Computed values

Ga8Se5S3 (P1), Br substituting for S (site 2 of 3), 1 in 6 | vdW-DF-cx (remark: doubtful: the moment doesn't fit the electron count, so bands are partly filled on this k-mesh) | theoretical widest gap near the Fermi level: 0.537 eV | theoretical gap between filled and empty levels: 0.000 eV
LiSi₂N₃ (No. 36), (1 1 0) facet, 13.8 Å film | DFT (PBE) | ionization energy: 5.54 eV
TaNb3Co8 (R3m) | DFT (PBEsol) | energy of formation: -0.22 eV/atom
Ba3N (P-31m), neutral N vacancy, 24-atom cell | r²SCAN+D4 | density of states within about 0.4 eV of the Fermi level: 0.964 states/eV per atom
NaCdGa₂ (No. 225) | r²SCAN+D4 | density of states within about 0.4 eV of the Fermi level: 0.383 states/eV per atom
ordered GeS₁.₅Se₀.₅, point defect Te_{S} (site 2 of 3) in a sheet, 1 in 18 | DFT-LDA (remark: doubtful) | ionization energy: 5.90 eV
ordered Rb₀.₅Na₀.₅HO (No. 6), point defect Na_{Rb}⁰, 48-atom cell | HSE06@PBE | theoretical widest gap near the Fermi level: 4.245 eV | theoretical gap between filled and empty levels: 4.245 eV
HfS3 (P21/m) | PBE+D3(BJ) | hole mass (harmonic mean over directions): 0.663 m_e
Nb₂SC MAX phase, point defect N_{C}, 1 in 8 | DFT (PBE) (remark: doubtful: it includes the strain energy of another functional's geometry) | substitution energy: -0.20 eV
ScCuSi (No. 157), point defect Ta_{Sc}, 1 in 9 | DFT (PBEsol) | lattice constant a: 6.293 Å | lattice constant c: 3.892 Å | mean distance from the doped site to its 15 nearest neighbours: 2.936 Å | change in volume per atom: -1.376 %
cerium tritelluride (CeTe₃) (No. 63) | PBE+D3(BJ) (remark: doubtful) | density of states within about 0.2 eV of the Fermi level: 1.614 states/eV per atom | spin polarisation near the Fermi level: 81.85 %
iron (Fe) (No. 225), (0 0 1) facet, 15.3 Å film | DFT (PBEsol) (remark: doubtful) | mean distance to the nearest neighbour: 2.360 Å | distance between the film's outermost nuclei: 13.46 Å | shortest distance between two atoms: 2.327 Å
GeSb₂S₂Te₂ (No. 160), point defect V_{S}⁰ (6-fold site), 28-atom cell, from the pure elements | DFT (r2SCAN) (remark: doubtful: it includes the strain energy of another functional's geometry) | defect formation energy: 1.58 eV
In₃Al₃SbP₂As₃ (No. 157), (10-10) facet, 6.2 Å film | DFT (PBEsol) | electron affinity: 4.47 eV
Fe₂AsI (No. 99) | HSEsol | net moment: 1.50 μB/atom
In₆Ga₄Al₂As₉N₃ (No. 156) | DFT-LDA (remark: doubtful: it includes the strain energy of another functional's geometry) | energy of mixing from In3Ga2AlAs6 and In3Ga2AlN6 in the P3m1 structure: 217.1 meV/atom
NiCu₄, (001) thin film, about 11 Å thick ({311} on the underlying cubic axes), with Al for the outermost Cu | BLYP | density of states within about 0.2 eV of the Fermi level: 0.445 states/eV per atom
ordered NiGe₀.₅Si₀.₅ (No. 11), (0 0 1) facet, 11.5 Å film | DFT-LDA (remark: doubtful) | density of states within about 0.2 eV of the Fermi level: 0.452 states/eV per atom
NaScZn₄As₄ (No. 2), point defect V_{Zn}⁰ (7-fold site), 30-atom cell, from the pure elements | PET-MAD-S 1.6+D3(BJ) (machine-learned potential) | defect formation energy: 1.79 eV
TeSe₅ (No. 1), point defect Se_{Te}⁰, 30-atom cell | HSE06@PBE | theoretical widest gap near the Fermi level: 1.227 eV | theoretical gap between filled and empty levels: 1.227 eV
ordered GaTe₀.₅Se₀.₅ (No. 160), two-dimensional crystal, 4 layers | HSE06@PBE | theoretical smallest direct gap: 0.882 eV; vs lab value: GaTe0.5Se0.5 (alloy, monoclinic, C2/m): band gap = 1.8 eV (nanostructure, photoluminescence)
In₂NAs (No. 156), (11-20) facet, 3.9 Å film | DFT (PBEsol) | theoretical band gap: 1.39 eV
Al₃PAs₂ (No. 156), (11-20) facet, 10.0 Å film | DFT (r2SCAN) | electron affinity: 4.48 eV
Ba6SiGeO10 (I-42m) | DFT (PBEsol) (remark: doubtful) | hole mass (harmonic mean over directions): 1.135 m_e